## Fe4Ru8MgInGa2 (space group I4/mmm)
MACE-MPA-0 (machine-learned potential) results
formation energy: -0.01 eV/atom

## RuCoNiAl intermetallic (space group No. 119)
MACE-MPA-0 (machine-learned potential) results
formation energy: -0.19 eV/atom

## Ag2AlGaSe6Zn2 (space group No. 1)
r²SCAN+SOC results
remark: doubtful: it includes the strain energy of another functional's geometry
formation energy: -0.68 eV/atom

## Be8Hf3Zr intermetallic (space group No. 69)
optB86b-vdW results
remark: doubtful: it includes the strain energy of another functional's geometry
formation energy: -0.17 eV/atom

## calcium metagermanate perovskite (space group No. 62)
DFT-r2SCAN results
remark: doubtful: it includes the strain energy of another functional's geometry
formation energy: -2.51 eV/atom
measured: CaGeO3 (P-1): formation enthalpy -1280 kJ/mol (298 K, thermochemical tables)

## potassium scandium ruthenium oxide (KScRu2O6) (space group No. 44)
BEEF-vdW results
remark: doubtful: it includes the strain energy of another functional's geometry
formation energy: -1.61 eV/atom

## yttrium germanide (Y5Ge6) (space group No. 65)
DFT-PBEsol results
formation energy: -0.87 eV/atom

## Co3O12Te4Zn (space group No. 2)
r²SCAN+rVV10 results
remark: not the ground state
formation energy: -1.19 eV/atom